When Ru2CuAl9 in P-3m1, trigonal is calculated with HSE06 hybrid DFT, the lowest Γ-point phonon frequency excluding acoustic modes (imaginary reported as negative) is 97.79 cm-1.
When MgPt3 in Fmmm, orthorhombic is calculated with PET-MAD-S 1.6 (machine-learned potential), the maximum zone-centre vibrational frequency of the computational cell is 287.7 cm-1.
When InAl3P2Bi2 in Amm2, orthorhombic is calculated with DFT (PBEsol), the heat of formation is -0.1 eV/atom.
We ran DFT (PBEsol) on La4P3Se in I4/mmm, tetragonal (keeping the Y4P3Se lattice) and found that its phonon-limited basal-plane resistivity at 300 K is 21.41 μΩ-cm, its 300 K lattice-scattering resistivity along c is 23.27 μΩ-cm, its total EPC strength λ is 0.237 and its electron mean free path (EMFP) at 300 K is 11.96 nm.
When Sn6PbSi3 in R3m, rhombohedral is calculated with DFT-LDA, the cell volume per atom is 30 Å³/atom.
When LaBr2 in R3m (+2.4% biaxial strain in the (0001) plane, other dimensions held) is calculated with r2SCAN+D3(BJ) (remark: without LO-TO splitting), the maximum zone-center phonon frequency (no LO-TO splitting) is 173 cm-1.
We ran r2SCAN meta-GGA on Sn5Se4Te in I4/mmm, tetragonal (keeping the Pb5Se4Te lattice) and found that its avg. NN distance rNN is 2.954 Å and its Sn-site bond length averaged over the 6 nearest neighbours is 3.129 Å.
When LaFe2Ge2 in I4/mmm, tetragonal (uniaxially strained by -0.8% along [100]) is calculated with PBEsol+DMFT, the largest long-lived d-shell local moment in the paramagnetic state is 0.463 μ_B, the largest instantaneous d-shell magnetic moment is 1.827 μ_B and the quasiparticle mass enhancement factor m*/mb is 1.519.
We ran DFT (PBEsol) on Ti3MoCo2 in Fmm2, orthorhombic and found that its lowest Γ-point phonon frequency excluding acoustic modes (imaginary reported as negative) is 121.9 cm-1.
As measured, GaAlO3 (alloy, R-3c) has a band gap of 6.45 eV (film, XPS energy-loss onset). We ran DFT (PBEsol) on GaAlO3 in R3c and found that its calculated bandgap is 3.9 eV.
When GaAl3P2As2 in Pmm2 (at 6 GPa) is calculated with r2SCAN50, the calculated bandgap is 4.0 eV.
When Cs2CaCdP2 in P-4m2, tetragonal is calculated with DFT (PBEsol), the Debye temperature ΘD from the average sound velocity is 201.1 K.